| Formula | Symmetry | Case | experimental value | Theory | Remark | Result |
|---|---|---|---|---|---|---|
| wurtzite-stannite Cu2HgGeS4 | Pmn2_1 | temperature: 300 | - | Boltzmann equation in r2SCAN | - | average κL at 300 K (BTE, r2SCAN) 1.66 W m-1 K-1; 300 K lattice thermal conductivity (LTC) in the lowest-κ direction from r2SCAN Boltzmann transport calculations 1.48 W m-1 K-1; max-to-min anisotropy ratio of the phonon thermal conductivity at 300 K from r²SCAN BTE calculations 1.32; mean fractional phonon linewidth at T = 300 K from r²SCAN Boltzmann transport calculations 3.30 %; Wigner coherence term as a fraction of the total lattice thermal conductivity at 300 K (r2SCAN, Boltzmann transport) 8.00 % |
| Mg2InSbO6 | R3 | temperature: 300, grain: 20 | - | Boltzmann equation in r2SCAN | - | average κL at 300 K (BTE, r2SCAN) 10.31 W m-1 K-1; 300 K lattice thermal conductivity (LTC) in the lowest-κ direction from r2SCAN Boltzmann transport calculations 10.20 W m-1 K-1; max-to-min anisotropy ratio of the phonon thermal conductivity at 300 K from r²SCAN BTE calculations 1.03; mean fractional phonon linewidth at T = 300 K from r²SCAN Boltzmann transport calculations 1.30 %; Wigner coherence term as a fraction of the total lattice thermal conductivity at 300 K (r2SCAN, Boltzmann transport) 2.00 %; direction-averaged κL (r2SCAN, 300 K, 20 nm grains) 2.93 W m-1 K-1 |
| chalcopyrite CuGaS2 | - | temperature: 300 | thermal conductivity = 9.3 W/(m K) (295 K) | Boltzmann equation in r2SCAN+rVV10 | - | average κL at 300 K (BTE, r2SCAN) 12.51 W m-1 K-1; 300 K lattice thermal conductivity (LTC) in the lowest-κ direction from r2SCAN Boltzmann transport calculations 12.04 W m-1 K-1; max-to-min anisotropy ratio of the phonon thermal conductivity at 300 K from r²SCAN BTE calculations 1.12; mean fractional phonon linewidth at T = 300 K from r²SCAN Boltzmann transport calculations 2.24 %; Wigner coherence term as a fraction of the total lattice thermal conductivity at 300 K (r2SCAN, Boltzmann transport) 1.33 % |
| Mg4ZnSe5 | Cmc2_1 | temperature: 300 | - | Boltzmann equation in r2SCAN | - | average κL at 300 K (BTE, r2SCAN) 12.06 W m-1 K-1; 300 K lattice thermal conductivity (LTC) in the lowest-κ direction from r2SCAN Boltzmann transport calculations 10.34 W m-1 K-1; max-to-min anisotropy ratio of the phonon thermal conductivity at 300 K from r²SCAN BTE calculations 1.35; mean relative phonon linewidth at 300 K (r2SCAN) 0.8 %; Wigner coherence term as a fraction of the total lattice thermal conductivity at 300 K (r2SCAN, Boltzmann transport) 1.84 % |
| Mg2NbN3 | P2_1/c | temperature: 300 | - | Boltzmann equation in r2SCAN | - | average κL at 300 K (BTE, r2SCAN) 5.61 W m-1 K-1; mean fractional phonon linewidth at T = 300 K from r²SCAN Boltzmann transport calculations 2.27 % |
| Sr3Al2O6 | C2/c | temperature: 300 | - | Boltzmann equation in r2SCAN | - | average κL at 300 K (BTE, r2SCAN) 2.15 W m-1 K-1; 300 K lattice thermal conductivity (LTC) in the lowest-κ direction from r2SCAN Boltzmann transport calculations 1.60 W m-1 K-1; max-to-min anisotropy ratio of the phonon thermal conductivity at 300 K from r²SCAN BTE calculations 1.86; mean fractional phonon linewidth at T = 300 K from r²SCAN Boltzmann transport calculations 3.60 %; Wigner coherence term as a fraction of the total lattice thermal conductivity at 300 K (r2SCAN, Boltzmann transport) 21.81 % |
| MgCd2O3 | Cmc2_1 | - | - | Boltzmann equation in r2SCAN | - | average κL at 300 K (BTE, r2SCAN) 8.68 W m-1 K-1; 300 K lattice thermal conductivity (LTC) in the lowest-κ direction from r2SCAN Boltzmann transport calculations 6.68 W m-1 K-1; max-to-min anisotropy ratio of the phonon thermal conductivity at 300 K from r²SCAN BTE calculations 1.66; mean fractional phonon linewidth at T = 300 K from r²SCAN Boltzmann transport calculations 1.30 %; Wigner coherence term as a fraction of the total lattice thermal conductivity at 300 K (r2SCAN, Boltzmann transport) 1.76 % |
| GdScO3 | P6_3cm | temperature: 300, grain: 20 | GdScO3 (Pnma): thermal conductivity = 3.5 W/(m K) (350 K, 3-omega) | Boltzmann equation in r2SCAN | without scattering by spins | average κL at 300 K (BTE, r2SCAN) 10.97 W m-1 K-1; 300 K lattice thermal conductivity (LTC) in the lowest-κ direction from r2SCAN Boltzmann transport calculations 10.22 W m-1 K-1; max-to-min anisotropy ratio of the phonon thermal conductivity at 300 K from r²SCAN BTE calculations 1.11; direction-averaged κL (r2SCAN, 300 K, 20 nm grains) 3.63 W m-1 K-1 |
| InGeSe3 | R-3 | temperature: 300, grain: 20 | - | Boltzmann equation in r2SCAN+rVV10 | - | average κL at 300 K (BTE, r2SCAN) 3.52 W m-1 K-1; 300 K lattice thermal conductivity (LTC) in the lowest-κ direction from r2SCAN Boltzmann transport calculations 1.20 W m-1 K-1; max-to-min anisotropy ratio of the phonon thermal conductivity at 300 K from r²SCAN BTE calculations 3.91; mean fractional phonon linewidth at T = 300 K from r²SCAN Boltzmann transport calculations 1.84 %; Wigner coherence term as a fraction of the total lattice thermal conductivity at 300 K (r2SCAN, Boltzmann transport) 3.29 %; r²SCAN+rVV10 κl,avg at T = 300 K and grain size d = 20 nm 1.26 W m-1 K-1 |
| AgCuZnSiTe4 | I-4 | temperature: 300 | - | Boltzmann equation in r2SCAN | - | average κL at 300 K (BTE, r2SCAN) 3.18 W m-1 K-1; 300 K lattice thermal conductivity (LTC) in the lowest-κ direction from r2SCAN Boltzmann transport calculations 2.98 W m-1 K-1; max-to-min anisotropy ratio of the phonon thermal conductivity at 300 K from r²SCAN BTE calculations 1.10; mean relative phonon linewidth at 300 K (r2SCAN) 2.0 %; Wigner coherence term as a fraction of the total lattice thermal conductivity at 300 K (r2SCAN, Boltzmann transport) 2.84 % |
| orthorhombic La2TiO5 | - | temperature: 300 | - | Boltzmann equation in r2SCAN | - | average κL at 300 K (BTE, r2SCAN) 2.77 W m-1 K-1; 300 K lattice thermal conductivity (LTC) in the lowest-κ direction from r2SCAN Boltzmann transport calculations 2.00 W m-1 K-1; max-to-min anisotropy ratio of the phonon thermal conductivity at 300 K from r²SCAN BTE calculations 2.15; mean relative phonon linewidth at 300 K (r2SCAN) 4.5 %; Wigner coherence term as a fraction of the total lattice thermal conductivity at 300 K (r2SCAN, Boltzmann transport) 20.34 % |
| Ca2Mn3O8 | C2/m | temperature: 300 | - | Boltzmann equation in r2SCAN | without scattering by spins | average κL at 300 K (BTE, r2SCAN) 16.04 W m-1 K-1; 300 K lattice thermal conductivity (LTC) in the lowest-κ direction from r2SCAN Boltzmann transport calculations 11.92 W m-1 K-1; max-to-min anisotropy ratio of the phonon thermal conductivity at 300 K from r²SCAN BTE calculations 1.63 |
| SrMg2Sb2 | P-3m1 | temperature: 300, grain: 2 | - | Boltzmann equation in r2SCAN+rVV10 | - | average κL at 300 K (BTE, r2SCAN) 8.10 W m-1 K-1; 300 K lattice thermal conductivity (LTC) in the lowest-κ direction from r2SCAN Boltzmann transport calculations 7.78 W m-1 K-1; max-to-min anisotropy ratio of the phonon thermal conductivity at 300 K from r²SCAN BTE calculations 1.06; mean fractional phonon linewidth at T = 300 K from r²SCAN Boltzmann transport calculations 0.89 %; Wigner coherence term as a fraction of the total lattice thermal conductivity at 300 K (r2SCAN, Boltzmann transport) 0.86 %; κl,avg at T = 300 K and grain size d = 2 nm from r²SCAN Boltzmann transport calculations 0.677 W m-1 K-1 |
| Cu2CdSiSe2S2 | Pmn21 | temperature: 300 | - | Boltzmann equation in r2SCAN | - | average κL at 300 K (BTE, r2SCAN) 2.83 W m-1 K-1; 300 K lattice thermal conductivity (LTC) in the lowest-κ direction from r2SCAN Boltzmann transport calculations 2.11 W m-1 K-1; max-to-min anisotropy ratio of the phonon thermal conductivity at 300 K from r²SCAN BTE calculations 1.51; mean fractional phonon linewidth at T = 300 K from r²SCAN Boltzmann transport calculations 2.87 %; Wigner coherence term as a fraction of the total lattice thermal conductivity at 300 K (r2SCAN, Boltzmann transport) 3.45 % |
| ZnGaPS | R3m | temperature: 300, grain: 20 | - | Boltzmann equation in r2SCAN+rVV10 | - | average κL at 300 K (BTE, r2SCAN) 34.30 W m-1 K-1; 300 K lattice thermal conductivity (LTC) in the lowest-κ direction from r2SCAN Boltzmann transport calculations 33.45 W m-1 K-1; max-to-min anisotropy ratio of the phonon thermal conductivity at 300 K from r²SCAN BTE calculations 1.08; mean fractional phonon linewidth at T = 300 K from r²SCAN Boltzmann transport calculations 1.15 %; Wigner coherence term as a fraction of the total lattice thermal conductivity at 300 K (r2SCAN, Boltzmann transport) 0.30 %; κl,avg at T = 300 K and grain size d = 20 nm from r²SCAN Boltzmann transport calculations 4.68 W m-1 K-1 |
| Ag2CdSiTe2Se2 | P1 | temperature: 300 | - | Boltzmann equation in r2SCAN | - | average κL at 300 K (BTE, r2SCAN) 0.53 W m-1 K-1; lattice thermal conductivity along the least conductive direction at 300 K (r2SCAN) 0.50 W m-1 K-1; κph anisotropy (most conductive over least conductive direction) at T = 300 K in r2SCAN 1.2; mean relative phonon linewidth at 300 K (r2SCAN) 6.4 %; Wigner coherence term as a fraction of the total lattice thermal conductivity at 300 K (r2SCAN, Boltzmann transport) 20.13 % |
| Zn3Ga2Se6 | C2 | temperature: 300, grain: 20 | - | Boltzmann equation in r2SCAN | - | average κL at 300 K (BTE, r2SCAN) 7.44 W m-1 K-1; 300 K lattice thermal conductivity (LTC) in the lowest-κ direction from r2SCAN Boltzmann transport calculations 7.27 W m-1 K-1; max-to-min anisotropy ratio of the phonon thermal conductivity at 300 K from r²SCAN BTE calculations 1.05; mean fractional phonon linewidth at T = 300 K from r²SCAN Boltzmann transport calculations 0.93 %; Wigner coherence term as a fraction of the total lattice thermal conductivity at 300 K (r2SCAN, Boltzmann transport) 1.38 %; direction-averaged κL (r2SCAN, 300 K, 20 nm grains) 1.79 W m-1 K-1 |
| CuZn2AlS4 | I-4 | temperature: 300 | - | Boltzmann equation in r2SCAN | - | average κL at 300 K (BTE, r2SCAN) 12.10 W m-1 K-1; lattice thermal conductivity along the least conductive direction at 300 K (r2SCAN) 12.08 W m-1 K-1; κph anisotropy (most conductive over least conductive direction) at T = 300 K in r2SCAN 1; mean relative phonon linewidth at 300 K (r2SCAN) 2.1 %; Wigner coherence term as a fraction of the total lattice thermal conductivity at 300 K (r2SCAN, Boltzmann transport) 1.00 % |
| Mg2Cd3TeS4 | Cmc2_1 | temperature: 300 | - | Boltzmann equation in r2SCAN | - | average κL at 300 K (BTE, r2SCAN) 3.20 W m-1 K-1; 300 K lattice thermal conductivity (LTC) in the lowest-κ direction from r2SCAN Boltzmann transport calculations 2.53 W m-1 K-1; max-to-min anisotropy ratio of the phonon thermal conductivity at 300 K from r²SCAN BTE calculations 1.62; mean fractional phonon linewidth at T = 300 K from r²SCAN Boltzmann transport calculations 1.56 %; Wigner coherence term as a fraction of the total lattice thermal conductivity at 300 K (r2SCAN, Boltzmann transport) 4.36 % |
| Cu2ZnSiTe2S2 | Fmm2 | temperature: 300 | - | Boltzmann equation in r2SCAN | - | average κL at 300 K (BTE, r2SCAN) 4.88 W m-1 K-1; lattice thermal conductivity along the least conductive direction at 300 K (r2SCAN) 4.33 W m-1 K-1; κph anisotropy (most conductive over least conductive direction) at T = 300 K in r2SCAN 1.26; mean relative phonon linewidth at 300 K (r2SCAN) 2.8 %; Wigner coherence term as a fraction of the total lattice thermal conductivity at 300 K (r2SCAN, Boltzmann transport) 1.81 % |
| In3AlP4 | I-42m | temperature: 300 | - | Boltzmann equation in r2SCAN | - | average κL at 300 K (BTE, r2SCAN) 35.03 W m-1 K-1; 300 K lattice thermal conductivity (LTC) in the lowest-κ direction from r2SCAN Boltzmann transport calculations 33.77 W m-1 K-1; max-to-min anisotropy ratio of the phonon thermal conductivity at 300 K from r²SCAN BTE calculations 1.06; mean fractional phonon linewidth at T = 300 K from r²SCAN Boltzmann transport calculations 0.56 %; Wigner coherence term as a fraction of the total lattice thermal conductivity at 300 K (r2SCAN, Boltzmann transport) 0.15 % |
| GaAlSb2 | P-4m2 | temperature: 300, grain: 20 | - | Boltzmann equation in r2SCAN | - | average κL at 300 K (BTE, r2SCAN) 43.70 W m-1 K-1; 300 K lattice thermal conductivity (LTC) in the lowest-κ direction from r2SCAN Boltzmann transport calculations 40.58 W m-1 K-1; max-to-min anisotropy ratio of the phonon thermal conductivity at 300 K from r²SCAN BTE calculations 1.12; mean fractional phonon linewidth at T = 300 K from r²SCAN Boltzmann transport calculations 0.41 %; Wigner coherence term as a fraction of the total lattice thermal conductivity at 300 K (r2SCAN, Boltzmann transport) 0.07 %; direction-averaged κL (r2SCAN, 300 K, 20 nm grains) 4.04 W m-1 K-1 |
| SrCa2CdO4 | R-3m | temperature: 300 | - | Boltzmann equation in r2SCAN | - | average κL at 300 K (BTE, r2SCAN) 6.81 W m-1 K-1; 300 K lattice thermal conductivity (LTC) in the lowest-κ direction from r2SCAN Boltzmann transport calculations 4.99 W m-1 K-1; max-to-min anisotropy ratio of the phonon thermal conductivity at 300 K from r²SCAN BTE calculations 1.55; mean relative phonon linewidth at 300 K (r2SCAN) 2.5 %; Wigner coherence term as a fraction of the total lattice thermal conductivity at 300 K (r2SCAN, Boltzmann transport) 4.18 % |
| BeZnSn2As4 | I-4 | temperature: 300 | - | Boltzmann equation in r2SCAN | - | average κL at 300 K (BTE, r2SCAN) 18.34 W m-1 K-1; 300 K lattice thermal conductivity (LTC) in the lowest-κ direction from r2SCAN Boltzmann transport calculations 16.57 W m-1 K-1; max-to-min anisotropy ratio of the phonon thermal conductivity at 300 K from r²SCAN BTE calculations 1.16; mean fractional phonon linewidth at T = 300 K from r²SCAN Boltzmann transport calculations 0.44 %; Wigner coherence term as a fraction of the total lattice thermal conductivity at 300 K (r2SCAN, Boltzmann transport) 0.25 % |
| AgCdAlTe3 | I-42d | temperature: 300 | - | Boltzmann equation in r2SCAN | - | average κL at 300 K (BTE, r2SCAN) 1.78 W m-1 K-1; 300 K lattice thermal conductivity (LTC) in the lowest-κ direction from r2SCAN Boltzmann transport calculations 1.63 W m-1 K-1; max-to-min anisotropy ratio of the phonon thermal conductivity at 300 K from r²SCAN BTE calculations 1.14; mean relative phonon linewidth at 300 K (r2SCAN) 2.7 %; relative coherence contribution to the lattice thermal conductivity at 300 K (r2SCAN) 7.10 % |
| AgZnGaTe3 | I-42d | temperature: 300 | - | Boltzmann equation in r2SCAN | - | average κL at 300 K (BTE, r2SCAN) 2.65 W m-1 K-1; lattice thermal conductivity along the least conductive direction at 300 K (r2SCAN) 2.27 W m-1 K-1; max-to-min anisotropy ratio of the phonon thermal conductivity at 300 K from r²SCAN BTE calculations 1.25; mean fractional phonon linewidth at T = 300 K from r²SCAN Boltzmann transport calculations 2.02 % |
| ScNb2O6 | P2_1/c | temperature: 300, grain: 50 | - | Boltzmann equation in r2SCAN | - | average κL at 300 K (BTE, r2SCAN) 3.49 W m-1 K-1; 300 K lattice thermal conductivity (LTC) in the lowest-κ direction from r2SCAN Boltzmann transport calculations 3.05 W m-1 K-1; max-to-min anisotropy ratio of the phonon thermal conductivity at 300 K from r²SCAN BTE calculations 1.35; mean fractional phonon linewidth at T = 300 K from r²SCAN Boltzmann transport calculations 3.01 %; Wigner coherence term as a fraction of the total lattice thermal conductivity at 300 K (r2SCAN, Boltzmann transport) 26.78 %; direction-averaged κL (r2SCAN, 300 K, 50 nm grains) 2.6 W m-1 K-1 |
| Al2GeSe | P-4m2 | temperature: 300 | - | Boltzmann equation in r2SCAN | - | average κL at 300 K (BTE, r2SCAN) 22.80 W m-1 K-1; lattice thermal conductivity along the least conductive direction at 300 K (r2SCAN) 21.35 W m-1 K-1; κph anisotropy (most conductive over least conductive direction) at T = 300 K in r2SCAN 1.1; mean relative phonon linewidth at 300 K (r2SCAN) 0.9 %; Wigner coherence term as a fraction of the total lattice thermal conductivity at 300 K (r2SCAN, Boltzmann transport) 0.24 % |
| DyCl3 | C2/m | temperature: 300 | - | Boltzmann equation in r2SCAN+rVV10 | - | average κL at 300 K (BTE, r2SCAN) 0.94 W m-1 K-1; minimum over directions of the lattice thermal conductivity (LTC) at 300 K using r²SCAN with a dispersion correction 0.456 W m-1 K-1; max-to-min anisotropy ratio of the phonon thermal conductivity at 300 K from r²SCAN BTE calculations 2.65; mean relative phonon linewidth at 300 K (dispersion-corrected r2SCAN) 4.5 %; Wigner coherence term as a fraction of the total lattice thermal conductivity at 300 K (r2SCAN, Boltzmann transport) 13.05 % |